Simulation summary

HSE06 run on BaLa2Sn3O10 [P4/mmm] finished: average volume per atom = 14.8 Å3/atom
r2SCAN run on CsAgCl2 [Cmcm] finished: high-frequency dielectric constant ε∞ = 3.10, minimum optical vibrational frequency = 32 cm⁻¹, frequency of the highest optical mode at the Γ point (LO–TO splitting included) = 214 cm⁻¹, vibrational frequency of Ag with all other atoms fixed = 77 cm⁻¹
HSE06 run on Li₂MgGeO₄ [Pmn2₁] finished: computed band gap = 5.81 eV; vs experiment: band gap = 5.47 eV (orthorhombic Pmn2_1, powder, 300 K, diffuse reflectance spectroscopy)
r2SCAN run on Pd₃P₂S₈ [P-3m1] finished: formation enthalpy = -0.40 eV/atom
PBE run on LuRhAl5 [P4/mmm] finished: formation enthalpy = -0.60 eV/atom
r2SCAN run on SmO(OH) [P2₁] (remark: 4f moments left out) finished: magnetic moment per atom = 0.00 μ_B/atom
Boltzmann equation in r2SCAN run on ZrSiO₄ [I4₁/amd], temperature: 300, grain: 20 finished: directionally averaged lattice thermal conductivity κL at 300 K from the r2SCAN phonon BTE = 21.46 W m-1 K-1, lattice contribution to the thermal conductivity κ_lat (300 K, 20 nm grains, r2SCAN) = 7.4 W m-1 K-1; vs experiment: thermal conductivity = 6.1 W/(m K) (zircon, ceramic)
HSE06 run on ZrBrCl₄ [C2] finished: computed band gap = 2.91 eV
r2SCAN+rVV10 run on LiGaH₄ [I-4] finished: bulk elastic modulus = 7 GPa
r2SCAN+rVV10 run on NiCr₂S₄ [C2/m] finished: electron effective mass = 0.85 m0
DD-r2SCANH with spin-orbit coupling run on Cs2AlBS4 [Fddd] finished: computed band gap = 5.42 eV
r2SCAN+D4 run on Cd6Se5Br2 [I-4m2] finished: electron density-of-states effective mass = 0.16 m0, minimum energy separation to the next conduction band for states near the CBM = 0.92 eV, effective electron mass mn* in the direction of lowest mass = 0.15 m0, electron effective mass in the heaviest direction = 0.21 m0, vertical energy gap from the conduction band edge to the next band up = 1.13 eV, valence-band DOS effective mass = 2.23 m0